According to HSE06, monoclinic NaLiCdSnS4 (space group Pc) has a calculated minimum direct energy gap of 3.26 eV.
According to r²SCAN+rVV10, triclinic WSb2F (space group P1) has a net spin moment of 0.00 μ_B/atom.
According to r²SCAN, monoclinic MgNi3P2 (space group C2/m) has an average volume per atom of 12.5 Å³ per atom.
According to r²SCAN, BaNi2Pd3 (space group P6/mmm) has a net spin moment of 0.34 μ_B/atom.
At the PBEsol+DMFT at 600 K level, monoclinic NaSrNbVO6 (space group P21) shows a magnetic-ion share of the DMFT DOS at the gap edge where that share is smaller (0 if gapless or if a wide band sets the gap) of 69 %.
At the r²SCAN+U level, rhombohedral cuprous ferrite shows a calculated minimum direct energy gap of 1.04 eV.
At the r²SCAN+rVV10 level, trigonal Hf3P4 (space group P-3m1) shows a formation energy from the elements of -1.15 eV atom⁻¹.
According to r²SCAN+rVV10, monoclinic TbInSiO5 (space group C2/c) has a theoretical density of 6.21 g/cm^3 and an energy relative to the most stable decomposition products of 13 meV atom⁻¹.
At the r²SCAN level, TiGeO3 (space group R-3) shows a bulk modulus of 36 GPa.
According to r²SCAN, monoclinic Li4CoFeS4 (space group Cm) has a formation energy from the elements of -1.07 eV atom⁻¹.
At the r²SCAN level, B2 nitinol (space group Pm-3m) shows a formation energy from the elements of -0.33 eV atom⁻¹. In experiments on TiNi (Pm-3m), the formation enthalpy is -15.9 kcal/mol, or -0.345 eV/atom (CsCl type, 298 K).
At the r²SCAN level, Hf2Ta4W6Si (space group R-3m) shows a bulk modulus of 233 GPa.
At the r²SCAN+U level, triclinic MnFeV2O6 (space group P1) shows a largest atomic magnetic moment of 4.05 Bohr magnetons, a saturation magnetization of 0.00 T and a ferromagnetic stabilization energy relative to the lowest competing magnetic order of -9 meV per magnetic atom.
According to PBEsol, orthorhombic RbLuPtTeO7 (space group Ima2) has a bulk modulus of 147 GPa.
At the r²SCAN+rVV10 level, tetragonal Ba2OTe (space group P4/nmm) shows an average volume per atom of 31.7 Å³ per atom. Experiment gives it a volume of 31.49 Å³/atom (200 K, diffraction).
According to r²SCAN+U, rhombohedral Co2Ti3V(PO4)6 (space group R3) (remark: the magnetic order is undecided) has a net spin moment of 0.08 μ_B/atom.
According to r²SCAN, LiTiHF6 (space group P1) has a theoretical density of 2.71 g/cm^3 and an energy of cohesion of 4.64 eV atom⁻¹.
At the r²SCAN level, monoclinic Ba2MoSnAs4 (space group Cm) shows an average volume per atom of 30.4 Å³ per atom.
According to r²SCAN+rVV10, trigonal V2MoSe6 (space group P3m1) has an average volume per atom of 20.6 Å³ per atom.
At the r²SCAN level, monoclinic InRhTiO5 (space group Cc) shows an average volume per atom of 11.5 Å³ per atom.
At the r²SCAN level, the (001) surface plane of orthorhombic ScAsS (space group Pnma) shows a surface energy γ of 0.48 J m⁻².
According to r²SCAN, monoclinic CdCr2S3 (space group Cc) has a formation energy from the elements of -0.70 eV atom⁻¹.
At the r²SCAN level, hexagonal WCo3 (space group P-6m2) shows a largest atomic magnetic moment of 1.98 Bohr magnetons, a saturation magnetization of 0.00 T, a magnitude of the spin polarization at the Fermi level of 0.00 % and a ferromagnetic stabilization energy relative to the lowest competing magnetic order of -5 meV per magnetic atom.
According to r²SCAN, WFe2Zn (space group Fm-3m) has a theoretical density of 11.57 g/cm^3, an energy relative to the most stable decomposition products of 134 meV atom⁻¹, an energy of cohesion of 4.57 eV atom⁻¹ and a DOS(E_F) of 0.28 per eV per atom.
According to r²SCAN+rVV10, triclinic Ga2C2ON4 (space group P1) has a theoretical density of 3.05 g/cm^3, an energy relative to the most stable decomposition products of 93 meV atom⁻¹, an energy of cohesion of 5.36 eV atom⁻¹ and a DOS(E_F) of 0.01 per eV per atom.
According to r²SCAN+rVV10, ZnCrTiSe3S (space group Imm2) has a largest atomic magnetic moment of 2.79 Bohr magnetons, a saturation magnetization of 0.00 T and a ferromagnetic stabilization energy relative to the lowest competing magnetic order of -24 meV per magnetic atom.
According to r²SCAN, orthorhombic SrCo2NbN3 (space group Cmcm) has a formation energy from the elements of -0.64 eV atom⁻¹.
At the r²SCAN level, trigonal Na2Fe2Ru2O9 (space group P-3c1) shows a bulk modulus of 151 GPa.
At the r²SCAN level, Ca3RuCu2 (space group P-1) shows a formation energy from the elements of 0.00 eV atom⁻¹.
According to RPBE against the same mixture, hexagonal Ni2Be3B (space group P63/mmc) (compare: mixture) has a RPBE formation energy with respect to the mixture of competing phases of 49 meV atom⁻¹.
At the r²SCAN+U+rVV10 level, Cr2Ru2O11 (space group P-1) shows a bulk modulus of 38 GPa.
At the r²SCAN level, Mn2Ti7Nb2N9 (space group I4/mmm) shows an average volume per atom of 10.1 Å³ per atom.